When Mg6SiSnGe [Imm2] (+2.4% biaxial strain in the (010) plane) is calculated with PBEsol, the computed electronic band gap is 0.00 eV.
We ran SevenNet-0 (machine-learned potential) on hexagonal LiRuN [P63mc] (+2.4% biaxial strain in the (0001) plane, other dimensions held) and found that its softest optical mode frequency at q = 0 (negative if unstable) is 27.48 cm^-1.
We ran r²SCAN on monoclinic AuAgIn2Sn6 [C2] and found that its electronic DOS in a window of about ±0.2 eV centered on the Fermi energy is 0.372 states/eV per atom.
When tetragonal Sr2ZrSnO6 [P4/mmm] is calculated with r²SCAN, the computed electronic band gap is 3.70 eV.
When orthorhombic Mg9Sm11Fe4 [Cmmm] is calculated with PBE, the ΔH_f is 0.00 eV per atom.
When B2 AuZn [Pm-3m] is calculated with PBE, the V/N is 16.2 A^3/atom. Experimentally, it has a volume of 15.58 Å³/atom (diffraction).
We ran PET-MAD-S 1.6 (machine-learned potential) on orthorhombic Ag2GaAlS4 [Fmm2] and found that its V/N is 21.3 A^3/atom.
When rhombohedral CsK3Cl4 [R-3m] (-0.8% uniaxial strain along [11-20]) is calculated with PBE+D3(BJ), the computed electronic band gap is 4.88 eV.
When α-CsPbI3 [Pm-3m] is calculated with HSE06+D3(BJ), the computed min. direct gap is 2.010 eV.
We ran PET-MAD-S 1.6+D3(BJ) (machine-learned potential) on trigonal Ga3InN4 [P3m1] and found that its ΔH_f is -0.53 eV per atom.
When cubic Zn3O4 [Fd-3m] (+1.2% biaxial strain in the (111) plane) is calculated with PBEsol, the V/N is 10.7 A^3/atom.
When rhombohedral YInN2 [R-3m] is calculated with PBEsol, the ΔH_f is -1.11 eV per atom.